{"compound": "Hf₃TiSe₈", "system": "neutral Hf vacancy defect (VHf) (site 2 of 2) in a sheet, 36-atom simulation cell, with respect to the elemental phases", "method": "DFT-HSE06", "remark": "doubtful: it includes the strain energy of another functional's geometry", "formation energy [eV]": 9.00}
{"compound": "CaPdSeO₆", "space_group": "#149", "system": "neutral interstitial H (Hᵢ), 27 atoms/cell", "method": "DSH", "theoretical widest gap near the Fermi level [eV]": 3.863, "theoretical gap between filled and empty levels [eV]": 3.863, "net spin moment of the cell [μB]": 1, "largest spin moment on one atom [μB]": 0.660}
{"compound": "SrIrO₄(001) surface", "space_group": "#15", "system": "thickness t = 5.1 Å", "method": "DFT-r2SCAN", "density of states within about 0.2 eV of the Fermi level [states/eV per atom]": 0.791}
{"compound": "Ca₃ZnN", "space_group": "#221", "method": "DFT-HSE06", "Poisson's ratio (Hill average)": 0.214, "longitudinal speed of sound in a polycrystal [km/s]": 5.822, "transverse speed of sound in a polycrystal [km/s]": 3.511, "elastic Debye temperature [K]": 404.0}
{"compound": "MgPd3P", "space_group": "P-1", "system": "neutral Pd-on-P antisite, 30-atom cell", "method": "DFT-r2SCAN", "density of states within about 0.4 eV of the Fermi level [states/eV per atom]": 0.387}
{"compound": "Sc6Bi2Se11S", "space_group": "Pm", "method": "PET-OMat-S (machine-learned potential)", "volume [Å³ per atom]": 24.3}
{"compound": "PbCd₂SeTe₂(010) surface", "space_group": "#8", "system": "thickness t = 11.3 Å", "method": "HSE12s", "ionization energy [eV]": 5.32}
{"compound": "Cr3Si-type Nb₃Si", "system": "Pt at the Si position (PtSi), sublattice concentration 1/8", "method": "r²SCAN+SOC", "substitution energy [eV]": -0.38}
{"compound": "InAlPSb(112̄0) surface", "space_group": "#160", "system": "thickness t = 4.2 Å", "method": "DFT-HSE06", "theoretical smallest direct gap [eV]": 2.315}
{"compound": "CrIr₃", "space_group": "#221", "system": "Ru at the Cr position (RuCr), sublattice concentration 1/8", "method": "BEEF-vdW", "remark": "doubtful: it includes the strain energy of another functional's geometry", "substitution energy [eV]": 0.87}
{"compound": "Cs2MgCl4", "space_group": "I4/mmm", "method": "N12-SX", "theoretical smallest direct gap [eV]": 6.463}
{"compound": "Sc₄Ru₃Ga(101̄0) surface", "space_group": "#166", "system": "thickness t = 6.5 Å", "method": "rMS-RPBEl", "work function [eV]": 3.34}
{"compound": "Sc₂S₃(010) surface", "space_group": "#70", "system": "thickness t = 10.3 Å", "method": "DFT (LDA)", "theoretical band gap [eV]": 1.07, "measured": "Sc2S3 (Fddd): optical gap 2.53 eV (at an unstated temperature, by diffuse reflectance, on a powder)"}
{"compound": "Pt₂Ni₅Ga₂(110) surface", "space_group": "#12", "system": "thickness t = 6.8 Å", "method": "DFT-r2SCAN", "surface energy [J/m²]": 2.17}
{"compound": "Al₆As₅Sb", "space_group": "#156", "system": "neutral As-on-Al antisite (AsAl) (site 4 of 6), 48 atoms/cell", "method": "DFT-HSE06", "theoretical widest gap near the Fermi level [eV]": 0.360, "theoretical gap between filled and empty levels [eV]": 0.360}
{"compound": "Cs₂PtHgBr₆", "space_group": "#139", "system": "neutral Br vacancy defect (VBr) (next to 1 Pt), 30 atoms/cell", "method": "DFT-PBEsol", "remark": "doubtful: the moment doesn't fit the electron count, so bands are partly filled on this k-mesh", "net spin moment of the cell [μB]": 0.561, "largest spin moment on one atom [μB]": 0.192}